Crystal	Symmetry	measured	Theory	Volume [Å³/atom]
Si	Ia-3	volume 18.26 Å³/atom (diffraction)	Tersoff (force field)	18
CoNiSi4	P4/mmm	-	PBEsol	13
Cd	I4/mmm	Cd (P63/mmc): volume 21.59 Å³/atom (diffraction)	r2SCAN	22
InAlO3	C2/m	-	SevenNet-l3i5 (machine-learned potential)	12